Calculated properties

Calculations on scheelite-type BaMoO4 (I41/a) (-3% uniaxial strain parallel to [100]) with PET-MAD-S 1.6 (machine-learned potential) yield an average volume per atom of 16.6 Å³ per atom. When unstrained BaMoO4 (I41/a) is measured, the volume is 16.67 Å³/atom (298 K, diffraction).